Experiment gives ZrSiO4 (zircon, tetragonal, I41/amd) a bulk modulus of 227 GPa (single crystal, high-pressure single-crystal XRD). Within MACE-MPA-0 (machine-learned potential), ZrSiO4 (F-43m) is found to have a bulk modulus of 99 GPa.
MgLa2GeO6 (P4/mmm) was studied in SevenNet-l3i5 (machine-learned potential), where its bulk modulus equals 163 GPa.
Al2AsP (R-3m) was studied in GGA-PBE, where its bulk modulus equals 91 GPa.
Within r²SCAN, CrB-type ThIr is found to have a bulk modulus of 140 GPa.